Task: estimate the r2SCAN+rVV10 result for Mo2W2S5Te3 [P3m1].
Answer: elastic stiffness constant C44 17.50 GPa and Hill-averaged Poisson ratio 0.207

Q: What does SevenNet-0 (machine-learned potential) give for CaLaSeS [P4mm]?
A: The elastic stiffness constant C44 is 16.15 GPa, the Hill-averaged Poisson ratio is 0.307, the polycrystalline longitudinal elastic wave velocity v_l is 4.472 km/s, the S-wave velocity of the polycrystalline material is 2.361 km/s and the θ_D from elastic constants is 264.7 K.

Q: What does r²SCAN give for MgScTa [I4mm] (on the lattice of MgScZr)?
A: The elastic stiffness constant C44 is 60.30 GPa.

Q: What does r²SCAN give for Be3HgS4 [#215]?
A: The elastic stiffness constant C44 is 48.18 GPa, the Hill-averaged Poisson ratio is 0.295, the polycrystalline longitudinal elastic wave velocity v_l is 5.681 km/s, the S-wave velocity of the polycrystalline material is 3.065 km/s and the θ_D from elastic constants is 396.0 K.

Q: What does MACE-MPA-0 (machine-learned potential) give for Ni8Cd [#139]?
A: The elastic stiffness constant C44 is 108.3 GPa, the Hill-averaged Poisson ratio is 0.312, the polycrystalline longitudinal elastic wave velocity v_l is 5.451 km/s, the S-wave velocity of the polycrystalline material is 2.847 km/s and the θ_D from elastic constants is 416.2 K.

Task: estimate the SevenNet-l3i5+D3(BJ) (machine-learned potential) result for NaMgSbI6 [#149].
Answer: elastic stiffness constant C44 6.83 GPa, Hill-averaged Poisson ratio 0.330, polycrystalline longitudinal elastic wave velocity v_l 2.533 km/s, S-wave velocity of the polycrystalline material 1.275 km/s and θ_D from elastic constants 127.3 K

Task: estimate the MACE-MPA-0 (machine-learned potential) result for YSn3 [#139].
Answer: elastic stiffness constant C44 27.12 GPa, Hill-averaged Poisson ratio 0.330, polycrystalline longitudinal elastic wave velocity v_l 3.407 km/s, S-wave velocity of the polycrystalline material 1.716 km/s and θ_D from elastic constants 191.1 K
In the lab, YSn3 (Pm-3m) shows a Debye temperature of 210 K (calorimetric).

Q: What does PET-OMat-S (machine-learned potential) give for ZrCu2Sn [#194]?
A: The elastic stiffness constant C44 is 54.49 GPa, the Hill-averaged Poisson ratio is 0.341, the polycrystalline longitudinal elastic wave velocity v_l is 4.562 km/s, the S-wave velocity of the polycrystalline material is 2.243 km/s and the θ_D from elastic constants is 290.8 K.

Task: estimate the MACE-MPA-0 (machine-learned potential) result for CsNaZn2P2 [P4mm].
Answer: elastic stiffness constant C44 4.54 GPa and Hill-averaged Poisson ratio 0.339

Q: What does MACE-MPA-0 (machine-learned potential) give for Sr4Hf3O10 [#139]?
A: The elastic stiffness constant C44 is 70.32 GPa, the Hill-averaged Poisson ratio is 0.255, the polycrystalline longitudinal elastic wave velocity v_l is 6.073 km/s, the S-wave velocity of the polycrystalline material is 3.482 km/s and the θ_D from elastic constants is 469.6 K.

Q: What does PET-OMat-S (machine-learned potential) give for silver gallium sulfide [#115] (on the lattice of AgGaSe2)?
A: The elastic stiffness constant C44 is 19.23 GPa, the Hill-averaged Poisson ratio is 0.202, the polycrystalline longitudinal elastic wave velocity v_l is 3.629 km/s, the S-wave velocity of the polycrystalline material is 2.217 km/s and the θ_D from elastic constants is 246.7 K.
In the lab, unstrained AgGaS2 (I-42d) shows a Poisson's ratio of 0.37 and a Debye temperature of 255 K (T → 0 K).

Q: What does PET-OMat-S (machine-learned potential) give for Sr4AgAu2Bi [#166]?
A: The elastic stiffness constant C44 is 16.29 GPa, the Hill-averaged Poisson ratio is 0.294, the polycrystalline longitudinal elastic wave velocity v_l is 2.393 km/s, the S-wave velocity of the polycrystalline material is 1.292 km/s and the θ_D from elastic constants is 136.1 K.

Task: estimate the PET-OMat-S (machine-learned potential) result for BaPt [#194].
Answer: elastic stiffness constant C44 6.24 GPa, Hill-averaged Poisson ratio 0.386, polycrystalline longitudinal elastic wave velocity v_l 2.549 km/s, S-wave velocity of the polycrystalline material 1.100 km/s and θ_D from elastic constants 117.0 K

Q: What does PET-OMat-S (machine-learned potential) give for Nb4Mo3Ni2 [#164]?
A: The elastic stiffness constant C44 is 43.09 GPa, the Hill-averaged Poisson ratio is 0.380, the polycrystalline longitudinal elastic wave velocity v_l is 5.338 km/s, the S-wave velocity of the polycrystalline material is 2.350 km/s and the θ_D from elastic constants is 313.8 K.

Task: estimate the PET-OMat-S (machine-learned potential) result for CdIn4Sb4S [#160].
Answer: elastic stiffness constant C44 13.72 GPa, Hill-averaged Poisson ratio 0.323, polycrystalline longitudinal elastic wave velocity v_l 3.394 km/s, S-wave velocity of the polycrystalline material 1.736 km/s and θ_D from elastic constants 177.6 K

Task: estimate the PET-OMAD-S (machine-learned potential) result for TiHfCN [#123].
Answer: elastic stiffness constant C44 141.9 GPa, Hill-averaged Poisson ratio 0.218, polycrystalline longitudinal elastic wave velocity v_l 7.076 km/s, S-wave velocity of the polycrystalline material 4.250 km/s and θ_D from elastic constants 634.4 K
In experiments on TiHfCN (alloy, Fm-3m), the Poisson's ratio is 0.21 (sound velocity).

Q: What does MACE-MPA-0 (machine-learned potential) give for Ag2NiSiTe4 [#121]?
A: The elastic stiffness constant C44 is 18.23 GPa, the Hill-averaged Poisson ratio is 0.361, the polycrystalline longitudinal elastic wave velocity v_l is 3.292 km/s, the S-wave velocity of the polycrystalline material is 1.536 km/s and the θ_D from elastic constants is 168.1 K.

Task: estimate the GFN1-xTB (tight binding) result for Nb8Pb [#139].
Answer: elastic stiffness constant C44 49.10 GPa, Hill-averaged Poisson ratio 0.318, polycrystalline longitudinal elastic wave velocity v_l 3.896 km/s, S-wave velocity of the polycrystalline material 2.015 km/s and θ_D from elastic constants 249.7 K

Q: What does PET-OMat-S (machine-learned potential) give for CuAu-ordered copper gallium sulfide?
A: The elastic stiffness constant C44 is 49.05 GPa, the Hill-averaged Poisson ratio is 0.298, the polycrystalline longitudinal elastic wave velocity v_l is 5.377 km/s, the S-wave velocity of the polycrystalline material is 2.883 km/s and the θ_D from elastic constants is 358.6 K.
In experiments on CuGaS2 (I-42d), the Debye temperature is 356 K (limit T to 0 K).

Q: What does PET-OMat-S+D3(BJ) (machine-learned potential) give for Ag2ZnSiTe4 [I-4]?
A: The elastic stiffness constant C44 is 20.06 GPa, the Hill-averaged Poisson ratio is 0.364, the polycrystalline longitudinal elastic wave velocity v_l is 3.380 km/s, the S-wave velocity of the polycrystalline material is 1.563 km/s and the θ_D from elastic constants is 170.1 K.

Task: estimate the PET-OMat-S (machine-learned potential) result for Hf2ReRh [#123].
Answer: elastic stiffness constant C44 75.81 GPa, Hill-averaged Poisson ratio 0.306, polycrystalline longitudinal elastic wave velocity v_l 4.432 km/s, S-wave velocity of the polycrystalline material 2.341 km/s and θ_D from elastic constants 300.2 K

Task: estimate the PET-OMat-S (machine-learned potential) result for La2Ir3RhGe4 [P-4m2].
Answer: elastic stiffness constant C44 55.50 GPa, Hill-averaged Poisson ratio 0.349, polycrystalline longitudinal elastic wave velocity v_l 4.310 km/s, S-wave velocity of the polycrystalline material 2.075 km/s and θ_D from elastic constants 260.2 K

Task: estimate the MACE-MPA-0 (machine-learned potential) result for VMnPd6 [P4/mmm].
Answer: elastic stiffness constant C44 100.2 GPa, Hill-averaged Poisson ratio 0.300, polycrystalline longitudinal elastic wave velocity v_l 5.042 km/s, S-wave velocity of the polycrystalline material 2.696 km/s and θ_D from elastic constants 362.9 K

Q: What does PET-OMat-S (machine-learned potential) give for SrAg2Sn3 [#191] (on the lattice of SrAg2Al3)?
A: The elastic stiffness constant C44 is 31.09 GPa, the Hill-averaged Poisson ratio is 0.375, the polycrystalline longitudinal elastic wave velocity v_l is 4.769 km/s, the S-wave velocity of the polycrystalline material is 2.132 km/s and the θ_D from elastic constants is 261.1 K.